Computed values

| crystal | symmetry | case | theory | remark | V/N [Å3/atom] | expt. |
|---|---|---|---|---|---|---|
| ordered Sn₀.₅Si₀.₅C | P-4m2, No. 115 | - | GGA-PBE | - | 13.2 | - |
| cubic PbTiO₃ | - | - | SevenNet-l3i5+D3(BJ) (machine-learned potential) | - | 12.3 | PbTiO3 (P4mm): volume 12.66 Å³/atom (90 K, diffraction) |
| Li2HfMoO6 | R3 | -1.5% uniaxial strain along [0001] | PET-OMat-S (machine-learned potential) | - | 10.8 | - |
| HfSSe | R3m, No. 160 | -2.4% uniaxial strain along [1-100] | PBE+D3(BJ) | - | 22.5 | - |
| barium titanium tin oxide Ba₂TiSnO₆ | P4/mmm, No. 123 | +1% biaxial strain in the (110) plane | r²SCAN | - | 13.6 | - |
| ordered CaZnS₁.₅Se₀.₅ | P3m1, No. 156 | - | PET-MAD-S 1.6+D3(BJ) (machine-learned potential) | - | 25.4 | - |
| Hf3TiVN5 | Imm2 | +2% uniaxial strain along [010] | GGA-PBE | doubtful | 10.9 | - |
| Au3Ag2In2Sn3 | Pm | at 1.5 GPa | GGA-PBEsol | - | 21.4 | - |
| ordered Zr₀.₅Ti₀.₅Si₀.₅Ge₀.₅ | Pmm2, No. 25 | - | GGA-PBEsol | - | 16.7 | - |
| ordered AlP₀.₈As₀.₂ | I-4, No. 82 | -2.4% uniaxial strain along [001] | PET-MAD-S 1.6 (machine-learned potential) | - | 20.8 | - |
| cobalt nickel fluoride CoNiF₄ | Cmmm, No. 65 | +3.6% biaxial strain in the (001) plane | GGA-PBE | - | 12.2 | - |
| palladium selenide PdSe | P6₃mc, No. 186 | - | PET-OMAD-S (machine-learned potential) | - | 21.5 | PdSe (P42/mbc): volume 19.50 Å³/atom (153 K, diffraction) |
| copper cobalt oxide CuCo₂O₃ | I4/mmm, No. 139 | - | GGA-PBE | not the ground state | 9.8 | - |
| Zr₂CSn MAX phase | - | - | GGA-PBE | - | 18.2 | - |
| zinc-blende Si₀.₅Ge₀.₅ | F-43m, No. 216 | -0.8% biaxial strain in the (001) plane | GFN1-xTB (tight binding) | - | 23.0 | - |
| TaMo | Cmmm | - | PBE+SOC | - | 16.9 | - |
| PbSiCSn | P3m1, No. 156 | - | MACE-MPA-0 (machine-learned potential) | - | 21.4 | - |
| GeBiSbTe₄ | P2/m, No. 10 | +3% biaxial strain in the (100) plane | PET-OMat-S (machine-learned potential) | - | 31.5 | - |
| CdPSe3 | R-3 | +2% biaxial strain in the (0001) plane | rev-vdW-DF2 | - | 25.6 | - |
| Cd6S3Se2Te | Cm | - | PET-OMat-S (machine-learned potential) | - | 29.0 | - |
| InBPSb | R3m, No. 160 | at 6 GPa | MACE-MPA-0 (machine-learned potential) | - | 20.8 | - |
| Al₇Ga₂P₃As₆ | Cm, No. 8 | - | GFN1-xTB (tight binding) | - | 21.8 | - |
| Ga2Se3 | P6122 | at 3 GPa | GGA-PBEsol | - | 22.8 | Ga2Se3 (Cc) at ambient pressure: volume 24.56 Å³/atom (diffraction) |
| intermetallic Ni₂Al | P-3m1, No. 164 | +4.5% uniaxial strain along [11-20] | r2SCAN+rVV10 | - | 11.3 | - |
| intermetallic IrCoNiAl₃ | P3m1, No. 156 | - | GGA-PBEsol | - | 12.3 | - |
| BaPb₂C₂O₆F₂ | R-3m, No. 166 | -0.75% biaxial strain in the (10-10) plane | rev-vdW-DF2 | - | 13.8 | unstrained BaPb2C2O6F2 (R-3m): volume 14.03 Å³/atom (293 K, diffraction) |
| ilmenite-type ZnGeO₃ | R-3, No. 148 | - | rigid-ion Morse (force field) | - | 9.7 | - |
| hexagonal GeSb₄Te₇ | - | - | r2SCAN+rVV10 | - | 31.7 | - |
| Na3LiS4 | P-3m1 | +2.4% biaxial strain in the (0001) plane | PET-MAD-S 1.6+D3(BJ) (machine-learned potential) | - | 20.7 | - |
| Ga7AlN8 | P3m1 | -1% biaxial strain in the (0001) plane | MACE-MPA-0 (machine-learned potential) | - | 11.4 | - |
| hafnium zirconium nitride HfZr₂N₃ | P-3m1, No. 164 | -0.5% uniaxial strain along [11-20] | r²SCAN | - | 11.8 | - |
| SbTaBr₈ | P2/m, No. 10 | - | r2SCAN+D3(BJ)-ATM | - | 31.8 | - |